With GGA-PBEsol, we obtain for a (100)-oriented ordered Ga0.25Al0.75N surface in Pmn2_1 (7.8 Å thick film) a computed smallest direct gap of 2.464 eV. In experiments on Ga0.25Al0.75N (alloy, wurtzite, P63mc), the band gap is 5.25 eV (film, 300 K, deep-UV photoluminescence).

With GGA-PBEsol, we obtain for NaTaO3 in R3c a density of 7.039 g/cm³, a mean distance to the nearest neighbour of 2.050 Å, a lattice constant a of 5.499 Å, a lattice constant c of 13.62 Å and a mean distance from Na to its 6 nearest neighbours of 2.558 Å. In the lab, NaTaO3 (Pnma) shows a density of 7.127 g/cm³ (single crystal).

With r2SCAN+rVV10, we obtain for a (100)-oriented Ni2Cu3 surface in C2/m (10.8 Å thick film) (remark: doubtful) a density of states within about 0.2 eV of the Fermi level of 0.888 states/eV per atom.

Calculations on Ga substituting for Si (GaSi) (site 3 of 5) in SnSi5Ge6 in P3m1 (1 out of 15) with PET-OMat-S (machine-learned potential) yield a substitution energy of -0.08 eV.

With GGA-PBE, we obtain for a neutral O interstitial (O_{i}) in Cu2OSe in P-4m2 (32-atom host supercell) a largest shift of a host atom of 0.932 Å.

Calculations on ordered PbHf0.5Ti0.5O3 in P4mm with HSE06 hybrid DFT yield a computed widest gap near the Fermi level of 3.509 eV and a computed gap between filled and empty levels of 3.509 eV.

With HSE06 hybrid DFT, we obtain for a (11-20)-oriented Cd2AsCl surface in P3m1 (4.5 Å thick film) an ionization potential of 5.92 eV.

Calculations on a (010)-oriented ordered Ga0.75Al0.25P0.5As0.5 surface in Cm (7.9 Å thick film) with r2SCAN meta-GGA yield an electron affinity of 4.11 eV.

With TPSS, we obtain for CrBr3 in R-3 a largest spin moment on one atom of 2.937 μB. When CrBr3 (R-3) is measured, the ordered moment is 2.74 μB (rhombohedral layered, for Cr, 6 K, neutron powder diffraction).

Calculations on a (100)-oriented ferroelectric orthorhombic ZrO2 surface (10.5 Å thick film) with GGA-PBE (remark: doubtful: it includes the strain energy of another functional's geometry) yield a surface energy of 1.20 J/m². In the lab, ZrO2 (monoclinic, P21/c) shows a mean surface energy of 3.4 J/m² (surface enthalpy, anhydrous surface, averaged over facets, calorimetry on nanoparticles).

With PET-OMat-S (machine-learned potential), we obtain for a neutral vacancy on the C sublattice (VC) (site 1 of 4) in TaSi3C4 in P3m1 (relative to the pure elements, supercell of 32 atoms) a defect formation energy of 0.67 eV.

Calculations on the (111) surface of NiAg3 in Pm-3m (4.5 Å film) with EAM (force field) yield a surface energy of 1.01 J/m².

With DFT-LDA, we obtain for ordered In0.5Ga0.5S in P-3m1 (remark: doubtful: it includes the strain energy of another functional's geometry) an energy of formation of -0.62 eV per atom.

With PBE+D3(BJ), we obtain for an isolated sheet of alpha-SnO (4-layer slab) an electron affinity of 3.92 eV. As measured, SnO (P4/nmm) has an electron affinity of 3.8 eV (printed film about 4 nm thick, UPS).

Calculations on Cl substituting for Se (ClSe) (next to 1 Hf and 2 Ta) in a sheet of HfTaSe4 (12.5% Cl doping) with GGA-PBE yield a density of states within about 0.4 eV of the Fermi level of 0.391 states/eV per atom.

Calculations on a neutral O vacancy (site 4 of 8) in MgZn3O4 in P3m1 (48-atom cell, from the pure elements) with r2SCAN meta-GGA yield a defect formation energy of 5.88 eV.